TlPSe2S in Immm by HSE06 → formation energy per atom -0.29 eV per atom
Li$_7$Mo$_{12}$S$_{16}$ in P1, no. 1 by r²SCAN → crystal density 4.82 g/cc, decomposition energy (negative if stable) 4 meV atom⁻¹, cohesive energy per atom 4.65 eV per atom, DOS at the Fermi level 0.28 per eV per atom
TiS in P-6m2, no. 187, (11-22) surface plane by LDA → surface formation energy 2.02 J/m2
La$_5$Pb$_4$ in Pnma, no. 62 by r2SCAN+rVV10 (remark: the magnetic order is undecided) → net spin moment 0.08 μ_B/atom
Nb36GaSi23 in Pmm2, (110) surface by r²SCAN → surface formation energy 2.19 J/m2
AgCd$_2$GaSe$_4$ in I-42m, no. 121, neutral Se-site vacancy by r2SCAN+rVV10 → change in total cell magnetization due to one vacancy 0.00 Bohr magnetons
LiBSe$_2$ in I-42d, no. 122 by r²SCAN → crystal density 4.10 g/cc, decomposition energy (negative if stable) 10 meV atom⁻¹, cohesive energy per atom 3.87 eV per atom
GeSi3O8 in P3221 by HSE06 → volume per atom 13.2 Å3/atom
AgH$_2$As$_3$O$_9$ in P-1, no. 2 by HSE06 → calculated band-gap energy 2.71 eV
MoFe$_{14}$Co in Cmmm, no. 65 by r²SCAN → net spin moment 2.26 μ_B/atom
BaPt in P6$_3$/mmc, no. 194 by r²SCAN → crystal density 8.91 g/cc, decomposition energy (negative if stable) -40 meV atom⁻¹, DOS at the Fermi level 0.25 per eV per atom
Cd(C$_5$H$_3$O$_2$N$_2$)(N$_3$) in P2$_1$/c, no. 14 by r²SCAN → volume per atom 13.7 Å3/atom; vs experiment: volume = 11.88 Å³/atom (293 K, diffraction)
V8C7 in P4332, interstitial C by r²SCAN → interstitial carbon binding energy -1.48 eV, volume change on inserting one C atom -0.3 Å³, change in total magnetization of the cell upon insertion of one C atom 0.00 Bohr magnetons
TiSn$_3$O$_8$ in Immm, no. 71 by HSE06 → calculated E$_g$ (direct) 3.75 eV, calculated band-gap energy (incl. SOC) 3.75 eV
Cs8PbMg3(SeO4)8·24H2O in P-1 by r²SCAN → net spin moment 0.00 μ_B/atom
Cu$_3$Al in P4/nmm, no. 129 by r²SCAN → crystal density 7.31 g/cc, decomposition energy (negative if stable) 156 meV atom⁻¹, cohesive energy per atom 3.86 eV per atom, DOS at the Fermi level 0.26 per eV per atom